| crystal | space group | functional | remark | result | lab value |
|---|---|---|---|---|---|
| Cr3Si-type trimolybdenum silicide | - | PBE0 | - | effective isotropic shear modulus μ 153 GPa; isotropic modulus of elasticity E 388 GPa; ν_iso 0.268; elastic stiffness c11 534 GPa; elastic stiffness c12 152 GPa; elastic stiffness c13 152 GPa | Young's modulus 294.2 GPa (293 K), C11 505 GPa (single crystal, nanoindentation) |
| lutetium nickel borocarbide (LuNi2B2C) | I4/mmm, tetragonal | optB88-vdW | - | effective isotropic shear modulus μ 74.0 GPa; isotropic modulus of elasticity E 197 GPa; ν_iso 0.328; elastic stiffness c11 277 GPa; elastic stiffness c12 162 GPa; elastic stiffness c13 132 GPa | C11 293.9 GPa (77 K, ultrasonic phase method), C12 163.4 GPa (77 K, ultrasonic phase method) |
| ZrW2O8 | P213 | DFT (PBE) | - | effective isotropic shear modulus μ 31.1 GPa; isotropic modulus of elasticity E 83.7 GPa; ν_iso 0.345; elastic stiffness c11 140 GPa; elastic stiffness c12 64.7 GPa; elastic stiffness c13 64.7 GPa | C11 127.6 GPa (alpha, cubic, single crystal, 300 K, pulse-echo ultrasound), C12 75.5 GPa (0 K, resonant ultrasound) |
| rock-salt TiN | Fm-3m | rev-vdW-DF2 | - | effective isotropic shear modulus μ 196 GPa; isotropic modulus of elasticity E 480 GPa; ν_iso 0.225; elastic stiffness c11 622 GPa; elastic stiffness c12 125 GPa; elastic stiffness c13 125 GPa | shear modulus 173 GPa (Brillouin scattering), Young's modulus 440 GPa, Poisson's ratio 0.25, C11 625 GPa (cubic), C12 165 GPa (cubic) |
| epsilon-cobalt monosilicide | - | BLYP | - | effective isotropic shear modulus μ 86.2 GPa; isotropic modulus of elasticity E 220 GPa; ν_iso 0.275; elastic stiffness c11 255 GPa; elastic stiffness c12 116 GPa; elastic stiffness c13 116 GPa | C11 345.3 GPa (single crystal, 300 K), C12 131.3 GPa (single crystal, 300 K) |
| cassiterite (tin(IV) oxide) | - | HSEsol | - | effective isotropic shear modulus μ 104 GPa; isotropic modulus of elasticity E 269 GPa; ν_iso 0.300; elastic stiffness c11 273 GPa; elastic stiffness c12 189 GPa; elastic stiffness c13 166 GPa | shear modulus 101.8 GPa (single crystal, average of measured elastic constants), Young's modulus 233 GPa, Poisson's ratio 0.294 (rutile, 298 K, Hill average from single-crystal constants, ultrasonic pulse), C11 261.7 GPa (cassiterite (rutile structure), 298 K), C12 177 GPa (single crystal, ultrasonic pulse superposition), C13 155.5 GPa (single crystal) |
| MnP-type cobalt monophosphide | - | optB88-vdW | - | effective isotropic shear modulus μ 105 GPa; isotropic modulus of elasticity E 265 GPa; ν_iso 0.262; elastic stiffness c11 331 GPa; elastic stiffness c12 129 GPa; elastic stiffness c13 116 GPa | - |
| alpha-CsCl | Pm-3m | BEEF-vdW | - | effective isotropic shear modulus μ 6.67 GPa; isotropic modulus of elasticity E 17.1 GPa; ν_iso 0.278; elastic stiffness c11 30.8 GPa; elastic stiffness c12 3.8 GPa; elastic stiffness c13 3.8 GPa | shear modulus 10.03 GPa (CsCl type, 298 K, Hill average from single-crystal constants, ultrasonic pulse), Young's modulus 25 GPa, Poisson's ratio 0.27 (cubic, polycrystal, 293 K), C11 36.44 GPa (single crystal, 298 K), C12 8.82 GPa (CsCl type, single crystal, 298 K) |
| antifluorite dimagnesium plumbide | - | DFT-LDA | - | effective isotropic shear modulus μ 27.7 GPa; isotropic modulus of elasticity E 68.1 GPa; ν_iso 0.232; elastic stiffness c11 73.2 GPa; elastic stiffness c12 26.9 GPa; elastic stiffness c13 26.9 GPa | shear modulus 28.4 GPa (Voigt average from measured stiffnesses), Young's modulus 68.2 GPa, Poisson's ratio 0.21, C11 71.7 GPa, C12 22.1 GPa |
| alpha-stannous selenide | Pnma, orthorhombic | rev-vdW-DF2 | - | effective isotropic shear modulus μ 18.9 GPa; isotropic modulus of elasticity E 47.0 GPa; ν_iso 0.242; elastic stiffness c11 60.5 GPa; elastic stiffness c12 10.9 GPa; elastic stiffness c13 14.0 GPa | shear modulus 9.7 GPa (ultrasonic pulse echo), Young's modulus 26.4 GPa (ultrasonic pulse echo), Poisson's ratio 0.22 (α) |
| Sr(NO3)2 | Pa-3 | vdW-DF-cx | - | effective isotropic shear modulus μ 13.5 GPa; isotropic modulus of elasticity E 35.8 GPa; ν_iso 0.322; elastic stiffness c11 44.4 GPa; elastic stiffness c12 28.2 GPa; elastic stiffness c13 28.2 GPa | shear modulus 11.5 GPa (293 K, Hill average of single-crystal elastic constants), Young's modulus 36 GPa (298 K, Hill average of single-crystal elastic constants), Poisson's ratio 0.302 (298 K, Hill average of single-crystal elastic constants), C11 42.55 GPa (cubic, single crystal, 293 K), C12 29.21 GPa (293 K, ultrasonic) |
| TmZn | Pm-3m, cubic | DFT-LDA | - | effective isotropic shear modulus μ 34.8 GPa; isotropic modulus of elasticity E 90.8 GPa; ν_iso 0.306; elastic stiffness c11 105 GPa; elastic stiffness c12 64.6 GPa; elastic stiffness c13 64.6 GPa | shear modulus 38.1 GPa (single crystal, 300 K, Hill average of measured single-crystal elastic constants), Young's modulus 97 GPa (single crystal, 300 K, Hill average of measured single-crystal elastic constants), Poisson's ratio 0.27 (single crystal, 300 K, Hill average of measured single-crystal elastic constants), C11 103.03 GPa (300 K), C12 55.23 GPa (300 K) |
| CuMnO2 | C2/m, monoclinic | DFT (PBE) | - | effective isotropic shear modulus μ 39.3 GPa; isotropic modulus of elasticity E 105 GPa; ν_iso 0.331; elastic stiffness c11 92.1 GPa; elastic stiffness c12 49.5 GPa; elastic stiffness c13 67.8 GPa | - |
| pyrite-type platinum diarsenide | - | DFT (PBE) | - | effective isotropic shear modulus μ 84.0 GPa; isotropic modulus of elasticity E 209 GPa; ν_iso 0.244; elastic stiffness c11 291 GPa; elastic stiffness c12 59.0 GPa; elastic stiffness c13 59.0 GPa | - |
| pyrochlore yttrium dititanate | - | r2SCAN meta-GGA | - | effective isotropic shear modulus μ 111 GPa; isotropic modulus of elasticity E 281 GPa; ν_iso 0.270; elastic stiffness c11 362 GPa; elastic stiffness c12 124 GPa; elastic stiffness c13 124 GPa | C11 329.5 GPa (single crystal, resonant ultrasound spectroscopy) |
| chalcopyrite CuGaTe2 | I-42d | optB88-vdW | - | effective isotropic shear modulus μ 23.5 GPa; isotropic modulus of elasticity E 60.6 GPa; ν_iso 0.291; elastic stiffness c11 68.7 GPa; elastic stiffness c12 39.0 GPa; elastic stiffness c13 38.3 GPa | Young's modulus 60.4 GPa (chalcopyrite, ultrasound) |
| LiGdF4 | I41/a | r2SCAN+D3 | - | effective isotropic shear modulus μ 31.4 GPa; isotropic modulus of elasticity E 84.1 GPa; ν_iso 0.338; elastic stiffness c11 119 GPa; elastic stiffness c12 59.2 GPa; elastic stiffness c13 67.0 GPa | - |
| PbFeO(BO3) | Pnma | rVV10 | - | effective isotropic shear modulus μ 38.7 GPa; isotropic modulus of elasticity E 100 GPa; ν_iso 0.292; elastic stiffness c11 88.3 GPa; elastic stiffness c12 43.0 GPa; elastic stiffness c13 66.8 GPa | - |
| zinc blende boron monophosphide | F-43m, cubic | DFT (PBE) | - | effective isotropic shear modulus μ 162 GPa; isotropic modulus of elasticity E 364 GPa; ν_iso 0.125; elastic stiffness c11 339 GPa; elastic stiffness c12 73.3 GPa; elastic stiffness c13 73.3 GPa | shear modulus 136 GPa, Young's modulus 324 GPa, Poisson's ratio 0.15 (polycrystal, derived from nanoindentation modulus and X-ray bulk modulus), C11 315 GPa (cubic, single crystal, 298 K), C12 100 GPa (293 K) |
| B21W5 | P63/m, hexagonal | HSE06 hybrid DFT | perhaps far from converged in the k-mesh | effective isotropic shear modulus μ 266 GPa; isotropic modulus of elasticity E 618 GPa; ν_iso 0.160 | - |
| rhombohedral Bi | R-3m | vdW-DF3-opt2 | - | effective isotropic shear modulus μ 16.3 GPa; isotropic modulus of elasticity E 42.3 GPa; ν_iso 0.297; elastic stiffness c11 75.5 GPa; elastic stiffness c12 23.5 GPa; elastic stiffness c13 23.9 GPa | shear modulus 12 GPa (static), Young's modulus 31.7 GPa (in tension), Poisson's ratio 0.33 (293 K, isotropic solid), C11 63.7 GPa (single crystal, 295 K), C12 24.7 GPa (single crystal, 300 K), C13 24.5 GPa (trigonal, single crystal, 293 K, ultrasonic) |
| CsCl-type caesium iodide | - | HSE06+D3 | - | effective isotropic shear modulus μ 9.29 GPa; isotropic modulus of elasticity E 22.9 GPa; ν_iso 0.230; elastic stiffness c11 26.7 GPa; elastic stiffness c12 7.8 GPa; elastic stiffness c13 7.8 GPa | shear modulus 7.1 GPa (cubic, polycrystal, 293 K), Young's modulus 18 GPa (cubic, 293 K, polycrystal average from single-crystal data), Poisson's ratio 0.268 (CsCl structure, polycrystal, 298 K, Voigt-Reuss-Hill average of single-crystal constants, from single-crystal elastic constants), C11 24.5 GPa (single crystal, 293 K, ultrasonic), C12 6.664 GPa (300 K) |
| skutterudite CeFe4P12 | - | PBE0 | - | effective isotropic shear modulus μ 145 GPa; isotropic modulus of elasticity E 335 GPa; ν_iso 0.160; elastic stiffness c11 372 GPa; elastic stiffness c12 61.0 GPa; elastic stiffness c13 61.0 GPa | - |
| lanthanum hexaboride (LaB6) | Pm-3m, cubic | LAK | - | effective isotropic shear modulus μ 136 GPa; isotropic modulus of elasticity E 326 GPa; ν_iso 0.195; elastic stiffness c11 486 GPa; elastic stiffness c12 23.9 GPa; elastic stiffness c13 23.9 GPa | Young's modulus 479 GPa (CaB6 type), Poisson's ratio 0.2, C11 474 GPa (single crystal, 200 K, ultrasonic), C12 18.2 GPa (single crystal, 300 K, sound velocity) |